Computed values

Ga3Ge2Y3Zn (P-62m) by DFT-PBEsol => elastic constant C33 150.5 GPa, elastic constant C44 55.29 GPa, Poisson's ratio (Hill average) 0.269, longitudinal speed of sound in a polycrystal 4.694 km/s, transverse speed of sound in a polycrystal 2.639 km/s, elastic Debye temperature 325.1 K
ordered Mg0.75Zn0.25Se (P-43m) by WC => computed smallest direct gap 2.036 eV
HfMo2P4Ta (Amm2) by DFT (r2SCAN) => electron-phonon coupling constant λ 0.186, electrons' mean free path at 300 K 10.44 nm
CdZnOS (P4/nmm) by DFT (r2SCAN) => density of states within about 0.2 eV of the Fermi level 0.201 states/eV per atom
CoMo3 (Immm), +1% uniaxial strain along [001], other dimensions held by HISS => density of states within about 0.2 eV of the Fermi level 0.481 states/eV per atom, spin polarisation near the Fermi level -0.04 %, largest spin moment on one atom 2.099 μB
ordered CdBeS1.5Se0.5 (Amm2) by DFT-PBEsol => transverse speed of sound in a polycrystal 2.624 km/s, elastic Debye temperature 324.2 K
IrGe (P213) by HISS => volume 14.1 Å³ per atom [experimental value: IrGe (Pnma): volume = 15.37 Å³/atom (diffraction)]
MoN2Ti (Amm2) by optB86b-vdW (remark: doubtful: it includes the strain energy of another functional's geometry) => formation energy -1.29 eV per atom
Pb3SeSn2Te4 (I4mm), at 3 GPa by PET-OMat-S (machine-learned potential) => lowest optical phonon at the zone centre (negative if imaginary) 15.00 cm⁻¹
Ca2F6Sr (P-31m), +1.6% biaxial strain in the (0001) plane, other dimensions held by HISS => computed smallest direct gap 9.765 eV, energy relative to the unstrained cell 4.080 meV/atom, mean in-plane stress, positive in tension 2.331 GPa
delafossite CuGaO2 (R-3m), +1% biaxial strain in the (10-10) plane by DFT (r2SCAN) => energy relative to the unstrained cell 2.771 meV/atom, mean in-plane stress, positive in tension 4.013 GPa
TiNbVW (F-43m), +0.75% biaxial strain in the (001) plane by PBEsol+SOC => density of states within about 0.2 eV of the Fermi level 1.694 states/eV per atom, mean Fermi velocity 3.703 10⁵ m/s
BaCaFP (P4/nmm) by r2SCAN+SOC => computed smallest direct gap 2.119 eV
Sn3Si6C (Imm2), +1% biaxial strain in the (001) plane by hybrid DFT (HSE06) => computed band gap 0.00 eV
ordered RbCl0.25Br0.75 (Pm-3m), +2.4% uniaxial strain along [110] by DD-RSH-CAM => computed smallest direct gap 7.837 eV
Mn2AlPd9 (P-3m1) by BEEF-vdW => formation energy -0.36 eV per atom